Computed values

* rhombohedral Ga2O3 (gallium oxide) (R-3, #148), keeping the Al2O3 lattice: HSEsol theoretical smallest valence-to-conduction band gap at the same k-point 5.881 eV; vs experiment: unstrained Ga2O3 (β, monoclinic, C2/m): smallest direct gap = 4.76 eV
* rhombohedral indium gallium aluminum phosphide In3Ga2Al2P7 (R3m, #160): LDA theoretical smallest valence-to-conduction band gap at the same k-point 0.921 eV
* rhombohedral CdPbSSe (R3m, #160), keeping the PbHgSSe lattice: PBEsol theoretical smallest valence-to-conduction band gap at the same k-point 0.784 eV
* rhombohedral lithium niobate (R3c, #161), -1% [11-20] uniaxial strain: PBEsol theoretical smallest valence-to-conduction band gap at the same k-point 3.485 eV; vs experiment: unstrained LiNbO3 (R3c): smallest direct gap = 3.9 eV (single crystal, 298 K, direct transition)
* cubic lithium silver oxide Li7AgO4 (P-43m, #215): GW (G0W0 from PBEsol) theoretical smallest valence-to-conduction band gap at the same k-point 4.207 eV
* GeSi6C7 (I-4m2), -3% biaxial strain in the (100) plane, other dimensions held: PBE theoretical smallest valence-to-conduction band gap at the same k-point 1.108 eV
* monoclinic Sc2O3 (scandium oxide) (C2/m, #12), -2.4% [001] uniaxial strain: r2SCAN theoretical smallest valence-to-conduction band gap at the same k-point 4.437 eV; vs experiment: unstrained Sc2O3 (cubic, Ia-3): band gap = 6.0 eV
* trigonal Li2SnF6 (lithium hexafluorostannate) (P-31m, #162): HSE06 theoretical smallest valence-to-conduction band gap at the same k-point 7.373 eV
* tetragonal silver yttrium indium sulfide Ag2YInS4 (I-4, #82): PBE0@PBE theoretical smallest valence-to-conduction band gap at the same k-point 3.271 eV
* B5N2Sb2As (C2): WC theoretical smallest valence-to-conduction band gap at the same k-point 0.814 eV
* GaAl2P3 (C222), -1% biaxial strain in the (010) plane: PBE0@PBE theoretical smallest valence-to-conduction band gap at the same k-point 2.831 eV
* monoclinic ordered MgIn0.5Ga0.5AlO4 (Pm, #6): PBE0@PBE theoretical smallest valence-to-conduction band gap at the same k-point 5.033 eV
* Sb4Ga2Se6Te3, sheet, +1% biaxial strain in its plane: PBE theoretical smallest valence-to-conduction band gap at the same k-point 0.589 eV
* rhombohedral MgSnO3 (magnesium metastannate) (R3c, #161), -2% [0001] uniaxial strain: PBE theoretical smallest valence-to-conduction band gap at the same k-point 2.663 eV
* Ga2AlSb3 (P3m1): GW (G0W0 from PBE) theoretical smallest valence-to-conduction band gap at the same k-point 0.736 eV
* tetragonal BInP2 (P-4m2, #115): HSE06+D3(BJ) theoretical smallest valence-to-conduction band gap at the same k-point 1.161 eV
* rock-salt potassium chloride (Fm-3m, #225), at 8 GPa: GW (G0W0 from PBE) theoretical smallest valence-to-conduction band gap at the same k-point 8.881 eV; vs experiment: KCl (Fm-3m) at ambient pressure: band gap = 8.68 eV (from Wannier series limit, n=1 and 2 lines, optical exciton series)
* trigonal C2SiZr (P3m1, #156): LAK theoretical smallest valence-to-conduction band gap at the same k-point 1.576 eV
* wurtzite MgSe (P63mc), +5.4% shear strain between [0001] and [11-20]: GW (G0W0 from PBE) theoretical smallest valence-to-conduction band gap at the same k-point 4.040 eV; vs experiment: unstrained MgSe (zinc blende, F-43m): band gap = 4.05 eV (300 K)
* monoclinic ZnSnO3 (zinc metastannate) (C2/m, #12), at 1.5 GPa: PBEsol theoretical smallest valence-to-conduction band gap at the same k-point 0.600 eV; vs experiment: ZnSnO3 (R-3) at ambient pressure: band gap = 3.7 eV (powder, optical absorption)
* monoclinic ordered AlSe0.5S0.5 (Cm, #8): HSE06@PBE theoretical smallest valence-to-conduction band gap at the same k-point 2.368 eV
* 4H-silicon carbide, (0001) biaxial strain, ε_∥ = -2.4%, ε_⊥ = 0: PBE theoretical smallest valence-to-conduction band gap at the same k-point 3.255 eV; vs experiment: unstrained SiC (3C, F-43m): smallest direct gap = 6.0 eV (298 K)
* epsilon-GaTe (P-6m2): r2SCAN+rVV10 theoretical smallest valence-to-conduction band gap at the same k-point 0.858 eV; vs experiment: GaTe (P63/mmc): smallest direct gap = 1.45 eV (film, optical transmission)
* orthorhombic SiSe2 (silicon diselenide) (Ibam, #72), keeping the SiS2 lattice: GLLB-SC theoretical smallest valence-to-conduction band gap at the same k-point 2.806 eV